* HgK2O2 (space group I4/mmm, #139), (110) biaxial strain, ε = -3%: DFT (PBEsol) average volume per atom 20.0 Å³/atom [observed: unstrained HgK2O2 (I4/mmm): volume = 21.42 Å³/atom (diffraction)]
* cubic perovskite SnCsI3, +0.8% [001] uniaxial strain: DFT (PBE) average volume per atom 51.0 Å³/atom [observed: unstrained SnCsI3 (Pnma): volume = 43.59 Å³/atom (300 K, diffraction)]
* WNbS3Se (space group P3m1, #156): DFT-LDA average volume per atom 18.2 Å³/atom
* B2 RhIn: revTPSS average volume per atom 16.3 Å³/atom [observed: volume = 16.32 Å³/atom (diffraction)]
* Pd2Pt2Co3 (space group I4/mmm, #139): r2SCAN meta-GGA average volume per atom 13.4 Å³/atom
* Mn2RbKF6 (space group Fm-3m, #225), (001) biaxial strain, ε = +2.25%: DFT (PBE) average volume per atom 16.1 Å³/atom
* alpha-Al2O3, (0001) biaxial strain, ε = -1.2%: SevenNet-0 (machine-learned potential) average volume per atom 8.6 Å³/atom [observed: unstrained Al2O3 (R-3c): volume = 8.49 Å³/atom (298 K, diffraction)]
* Sn4Ag2NiPd (space group P-3m1, #164): vdW-DF-C09 average volume per atom 20.6 Å³/atom